In experiments on GaTe (P63/mmc), the highest zone-centre phonon is 287.1 cm⁻¹ (film, micro-Raman). At the HSE06+D3 level, hexagonal gallium monotelluride (under uniaxial strain of -1.2% in the [11̄00] direction) (remark: without LO-TO splitting) shows a maximum zone-center phonon frequency (no LO-TO splitting) of 290 cm⁻¹.
At the r2SCAN level, MgTaN2 (space group I41/amd) (remark: without LO-TO splitting) shows a maximum zone-center phonon frequency (no LO-TO splitting) of 593 cm⁻¹.
At the SG4 level, MoRhCu₂ (space group P4/mmm) (remark: without LO-TO splitting) shows a maximum zone-center phonon frequency (no LO-TO splitting) of 246 cm⁻¹.
At the PBEsol level, Ti2TaAl5 (space group Pmm2) (remark: without LO-TO splitting) shows a maximum zone-center phonon frequency (no LO-TO splitting) of 359 cm⁻¹.
At the LDA level, Ca₃PBr₃ (space group Pm3̄m) (under uniaxial strain of -1% in the [001] direction) (remark: without LO-TO splitting) shows a maximum zone-center phonon frequency (no LO-TO splitting) of 256 cm⁻¹.
According to r2SCAN, HgCd₅S₄Te₂ (space group R3) (remark: without LO-TO splitting) has a maximum zone-center phonon frequency (no LO-TO splitting) of 272 cm⁻¹.
At the r2SCAN+D3(BJ) level, BaBi₂O₄ (space group C2/m) ((100) plane strained biaxially by +1.2%) (remark: without LO-TO splitting) shows a maximum zone-center phonon frequency (no LO-TO splitting) of 669 cm⁻¹.
At the PBEsol level, TiRuAl (space group Cmcm) (remark: without LO-TO splitting) shows a maximum zone-center phonon frequency (no LO-TO splitting) of 474 cm⁻¹.
According to HSE06, SrZrCu2 (space group P4/mmm) (remark: without LO-TO splitting) has a maximum zone-center phonon frequency (no LO-TO splitting) of 164 cm⁻¹.
According to AM05, SrCdOTe (space group P6₃mc) (remark: without LO-TO splitting) has a maximum zone-center phonon frequency (no LO-TO splitting) of 496 cm⁻¹.
According to r2SCAN, Li₃LaAs₂ (space group P3̄m1) (remark: without LO-TO splitting) has a maximum zone-center phonon frequency (no LO-TO splitting) of 410 cm⁻¹.
At the PET-OMat-S (machine-learned potential) level, ScTi₅W₂Zn₄ (space group I4/mmm) (remark: without LO-TO splitting) shows a maximum zone-center phonon frequency (no LO-TO splitting) of 273 cm⁻¹.
According to PET-OMat-S (machine-learned potential), MoGeSi (space group C2/c) (remark: without LO-TO splitting) has a maximum zone-center phonon frequency (no LO-TO splitting) of 383 cm⁻¹.
Experimentally, AlN (F-43m) has a highest zone-centre phonon of 646 cm⁻¹ (film, infrared spectroscopic ellipsometry). At the AM05 level, AlN (space group Fm-3m) (-1.2% biaxial strain in the (001) plane) (remark: without LO-TO splitting) shows a maximum zone-center phonon frequency (no LO-TO splitting) of 517 cm⁻¹.
According to vdW-DF, Pd₂Tl₃ (space group P3̄m1) ((101̄0) plane strained biaxially by -2.4%) (remark: without LO-TO splitting) has a maximum zone-center phonon frequency (no LO-TO splitting) of 138 cm⁻¹.
According to SOGGA, ordered Hf₀.₂₅Zr₀.₇₅ (space group Pmm2) (remark: without LO-TO splitting) has a maximum zone-center phonon frequency (no LO-TO splitting) of 188 cm⁻¹.
At the rVV10 level, CaClI (space group C2/m) (remark: without LO-TO splitting) shows a maximum zone-center phonon frequency (no LO-TO splitting) of 237 cm⁻¹.
At the PBEsol level, Ba₂CN₂F₂ (space group P3̄m1) (remark: without LO-TO splitting) shows a maximum zone-center phonon frequency (no LO-TO splitting) of 2088 cm⁻¹.
At the r2SCAN level, Fr₂NaScBr₂Cl₄ (space group I4/mmm) (at the lattice parameters of Fr₂AgScBr₂Cl₄) (remark: without LO-TO splitting) shows a maximum zone-center phonon frequency (no LO-TO splitting) of 287 cm⁻¹.
According to PET-OMAD-S (machine-learned potential), K₂AuBr₂Cl₂ (space group Cmmm) ((001)-plane biaxial strain: -1.5%, cell clamped out of plane) (remark: without LO-TO splitting) has a maximum zone-center phonon frequency (no LO-TO splitting) of 280 cm⁻¹.
According to PBEsol, ordered Hf₀.₇₅Ti₀.₂₅O₂ (space group C2/m) ((001) plane strained biaxially by -2.4%) (remark: without LO-TO splitting) has a maximum zone-center phonon frequency (no LO-TO splitting) of 805 cm⁻¹.
According to HSE06, Zr₄CoPd (space group P4/mmm) (remark: without LO-TO splitting) has a maximum zone-center phonon frequency (no LO-TO splitting) of 226 cm⁻¹.
According to SevenNet-0 (machine-learned potential), IrPdO₄ (space group Cmmm) ((001)-plane biaxial strain: +2.25%, cell clamped out of plane) (remark: without LO-TO splitting) has a maximum zone-center phonon frequency (no LO-TO splitting) of 596 cm⁻¹.
According to r2SCAN, CuAuSn (space group I4/mmm) (+3% uniaxial strain along [110]) (remark: without LO-TO splitting) has a maximum zone-center phonon frequency (no LO-TO splitting) of 174 cm⁻¹.
According to r2SCAN, In3GaAs4 (space group Pmm2) (remark: without LO-TO splitting) has a maximum zone-center phonon frequency (no LO-TO splitting) of 245 cm⁻¹.
According to PBEsol, CuPN₂ (space group I4̄2d) (under uniaxial strain of -1.2% in the [001] direction) (remark: without LO-TO splitting) has a maximum zone-center phonon frequency (no LO-TO splitting) of 984 cm⁻¹.
According to HSE06, HfAg₂ (space group P6/mmm) (remark: without LO-TO splitting) has a maximum zone-center phonon frequency (no LO-TO splitting) of 179 cm⁻¹.
According to rVV10, F (elemental fluorine) (space group I4/m) (pressure: 2 GPa) (remark: without LO-TO splitting) has a maximum zone-center phonon frequency (no LO-TO splitting) of 910 cm⁻¹.
At the PBEsol level, V₅Al (space group Cmmm) (pressure: 15 GPa) (remark: without LO-TO splitting) shows a maximum zone-center phonon frequency (no LO-TO splitting) of 436 cm⁻¹.
At the HSE06 level, Si4GeSn3 (space group Pmm2) (+0.8% biaxial strain in the (010) plane) (remark: without LO-TO splitting) shows a maximum zone-center phonon frequency (no LO-TO splitting) of 439 cm⁻¹.
According to PBEsol, LaZn₂Ge₂ (space group P3̄m1) (remark: without LO-TO splitting) has a maximum zone-center phonon frequency (no LO-TO splitting) of 207 cm⁻¹.
At the r2SCAN level, ordered Mg₀.₂₅Cd₀.₇₅Se₀.₂₅Te₀.₇₅ (space group R3m) (remark: without LO-TO splitting) shows a maximum zone-center phonon frequency (no LO-TO splitting) of 256 cm⁻¹.